Computed values

Fe2SSe (P2_1/m), ε_[100] = -3%, uniaxial
functional: DFT (PBEsol)
largest local magnetic moment (spin contribution): 2.584 Bohr magnetons

CrO2 (P42/mnm), on the lattice of MoO2
functional: DFT (PBEsol)
largest local magnetic moment (spin contribution): 2.265 Bohr magnetons

FeZnSSe (Cm)
functional: DFT (PBEsol)
largest local magnetic moment (spin contribution): 3.090 Bohr magnetons

Mn2PCl (Cm)
functional: HSE06 hybrid DFT
largest local magnetic moment (spin contribution): 3.817 Bohr magnetons

CaFe2S4 (I4_1/amd), at a pressure of 6 GPa
functional: HSEsol
largest local magnetic moment (spin contribution): 1.214 Bohr magnetons

RbMnHfF7 (Cmcm)
functional: PBE+U
largest local magnetic moment (spin contribution): 4.700 Bohr magnetons

NiGaAlO4 (Imma)
functional: r2SCAN meta-GGA
largest local magnetic moment (spin contribution): 1.700 Bohr magnetons

K2V4O9 (C2/m)
functional: r2SCAN meta-GGA
largest local magnetic moment (spin contribution): 1.140 Bohr magnetons

K2CuF4 (P2_1/c)
functional: PBE+U
largest local magnetic moment (spin contribution): 0.809 Bohr magnetons

CsNa7Fe2O6 (C2/m)
functional: PBE+U
largest local magnetic moment (spin contribution): 3.680 Bohr magnetons

Eu2Mo2Ni15 (R-3m)
functional: PBE+U
largest local magnetic moment (spin contribution): 6.680 Bohr magnetons

SnB2CrO6 (P-1)
functional: PBE+U
largest local magnetic moment (spin contribution): 3.010 Bohr magnetons

SrMn2As2 (P-3m1)
functional: HSE06 hybrid DFT
remark: not the ground state
largest local magnetic moment (spin contribution): 4.118 Bohr magnetons
experiment: SrMn2As2 (trigonal CaAl2Si2-type, P-3m1): ordered moment 3.6 μB (for Mn, neutron diffraction)

CrVO4-type PVO4 (Cmcm)
functional: WC
remark: not the ground state
largest local magnetic moment (spin contribution): 1.502 Bohr magnetons
experiment: ordered moment 0.8 μB (for V, 2 K, neutron powder diffraction)

NaNdS2 (R-3m), +0.5% equibiaxial strain in (0001)
functional: DFT (PBE)
largest local magnetic moment (spin contribution): 3.020 Bohr magnetons
energy difference ΔE with respect to the unstrained lattice: 0.373 meV atom⁻¹
average of the two in-plane principal stresses (tension taken as positive): 0.485 GPa

Ti3Mn3Si8 (Pmm2)
functional: DFT (PBE)
largest local magnetic moment (spin contribution): 1.490 Bohr magnetons

CdNi2Br6, sheet
functional: HSE06 hybrid DFT
largest local magnetic moment (spin contribution): 1.578 Bohr magnetons

Pb2CuTeO6 (I4/m)
functional: HSE06 hybrid DFT
largest local magnetic moment (spin contribution): 0.769 Bohr magnetons

Zr2WVSe8, 2D slab
functional: HSE06 hybrid DFT
largest local magnetic moment (spin contribution): 1.846 Bohr magnetons

La4MnOS6 (P6_3mc)
functional: r2SCAN meta-GGA
remark: not the ground state
largest local magnetic moment (spin contribution): 4.270 Bohr magnetons

La4Fe3O10 (I4/mmm)
functional: DFT (PBEsol)
remark: doubtful
largest local magnetic moment (spin contribution): 2.644 Bohr magnetons

In2Mn2O7 (Fd-3m), ferromagnetic order
functional: HSE06 hybrid DFT
largest local magnetic moment (spin contribution): 3.028 Bohr magnetons

Mn4O3F5 (Imm2)
functional: PBE+U
largest local magnetic moment (spin contribution): 4.350 Bohr magnetons

TmSb (F-43m)
functional: DFT (PBE)
largest local magnetic moment (spin contribution): 1.520 Bohr magnetons
relative energy (rocksalt phase = 0): 549.3 meV atom⁻¹

K3NiSn4 (Pmmn)
functional: DFT (PBE)
largest local magnetic moment (spin contribution): 0.000 Bohr magnetons

LiCuVO4 (Imma), -3% biaxial strain in the (010) plane
functional: DFT-LDA
remark: doubtful: the cell isn't fully relaxed
largest local magnetic moment (spin contribution): 0.003 Bohr magnetons
energy difference ΔE with respect to the unstrained lattice: 10.15 meV atom⁻¹
average of the two in-plane principal stresses (tension taken as positive): -6.452 GPa
experiment: unstrained LiCuVO4 (orthorhombically distorted inverse spinel, Imma): ordered moment 0.31 μB (single crystal, for Cu, elastic neutron diffraction)

TiTe (F-43m)
functional: WC
largest local magnetic moment (spin contribution): 1.520 Bohr magnetons

rock salt EuO
functional: PBE+U
largest local magnetic moment (spin contribution): 6.847 Bohr magnetons
experiment: ordered moment 6.9 μB (rock salt, for Eu)

BaVCr2O7 (Pmmn)
functional: r2SCAN meta-GGA
largest local magnetic moment (spin contribution): 2.010 Bohr magnetons

CeIrSi3 (I4mm)
functional: DFT (PBEsol)
largest local magnetic moment (spin contribution): 0.261 Bohr magnetons

K2MoCl6 (Fm-3m)
functional: DFT (PBEsol)
remark: doubtful
largest local magnetic moment (spin contribution): 1.610 Bohr magnetons

CdNi2P2O8 (Fddd)
functional: r2SCAN meta-GGA
largest local magnetic moment (spin contribution): 1.700 Bohr magnetons